Q: What does Stillinger-Weber (force field) give for Hg2Zn5S5Te2 in #160?
A: The bulk modulus is 94 GPa.

Task: estimate the r2SCAN meta-GGA result for copper aluminum ditelluride in #122.
Answer: volume 27.4 Å³ per atom

Q: What does BEEF-vdW give for LaIn2BiTe4 in P2/m (+1.2% biaxial strain in the (001) plane)?
A: The volume is 38.3 Å³ per atom.

Q: What does HSE06 hybrid DFT give for TiNiCu in #107?
A: The density of states within about 0.2 eV of the Fermi level is 0.311 states/eV per atom and the mean Fermi velocity is 5.194 10⁵ m/s.

Q: What does PET-MAD-S 1.6 (machine-learned potential) give for FrPdH2 in Cmcm (remark: doubtful: it relaxed to a cell whose proportions differ from the given one's by over 8%)?
A: The energy of formation is -0.33 eV per atom.

Task: estimate the r2SCAN meta-GGA result for Ca2BN2Br in #166 (on the lattice of Ca2BN2Cl).
Answer: mean distance to the nearest neighbour 1.951 Å and mean distance from the Br site to its 6 nearest neighbours 3.035 Å

Q: What does PET-MAD-S 1.6 (machine-learned potential) give for GaAlPSb in Pmm2?
A: The lowest optical phonon at the zone centre (negative if imaginary) is 80.44 cm⁻¹, the mean lattice thermal conductivity at 300 K is 27.31 W/(m K) and the mean lattice thermal conductivity at 300 K with a single isotope of each element is 28.04 W/(m K).

Q: What does r2SCAN meta-GGA give for CuScS2 in I-42d (+2.25% shear strain between [001] and [110])?
A: The theoretical band gap is 1.28 eV.
Experiment gives unstrained CuScS2 (P3m1) a band gap of 1.8 eV (optical absorption).

Task: estimate the r2SCAN meta-GGA result for CsKGaCl5 in #44.
Answer: volume 32.4 Å³ per atom

Task: estimate the HSE06 hybrid DFT result for ordered PbSnSeS0.5Te0.5 in #8.
Answer: mean distance from S to its 6 nearest neighbours 3.000 Å and mean distance from Se to its 6 nearest neighbours 3.083 Å

Task: estimate the PET-OMat-S (machine-learned potential) result for L12 CrPt3 (+0.75% biaxial strain in the (001) plane).
Answer: lowest optical phonon at the zone centre (negative if imaginary) 107.0 cm⁻¹

Q: What does MVS give for ordered Zr0.5Ti0.5SnSSe3 in #8?
A: The hole mass (harmonic mean over directions) is 0.656 m_e.

Q: What does DFT-LDA give for KInSiGeO6 in #5?
A: The volume is 12.5 Å³ per atom.

Task: estimate the HSE06 hybrid DFT result for TiNb3C2N2 in #123.
Answer: energy of formation -1.01 eV per atom

Q: What does SevenNet-0 (machine-learned potential) give for ordered Mg0.4Zn0.6S0.8Te0.2 in #160 (-1.5% biaxial strain in the (0001) plane)?
A: The lowest optical phonon at the zone centre (negative if imaginary) is 27.89 cm⁻¹.

Q: What does r²SCAN+rVV10 give for Mo2O2Br7Cl in P1?
A: The volume is 25.6 Å³ per atom.